DFT results

DFT-PBEsol run on TiAl2 [Cmmm], -2% biaxial strain in the (100) plane finished: V/N = 15 Å^3/atom; vs experimental value: unstrained TiAl2 (Cmmm): volume 16.09 Å³/atom (diffraction)
DFT-PBEsol run on Hf₂NbC₂N [I4mm], on the lattice of Hf2ZrC2N finished: electronic density of states near the Fermi level (within about 0.2 eV) = 0.306 states/eV per atom, direction-averaged ω_p = 5.652 eV, intraband plasma energy for polarisation parallel to the basal plane = 6.285 eV, c-axis Drude plasma frequency = 4.101 eV, directionally averaged resistivity–mean free path product = 11.06 10⁻¹⁶ Ω m², in-plane ρλ product = 9.337 10⁻¹⁶ Ω m²
DFT-PBEsol run on KNa2ZnH5 [Immm], -1.5% biaxial strain in the (001) plane finished: strain energy per atom = 1.318 meV/atom, mean in-plane stress (negative in compression) = -1.136 GPa
DFT-PBEsol run on Ti₂ZrNi [P4/mmm] finished: bulk resistivity at room temperature = 47 μΩ·cm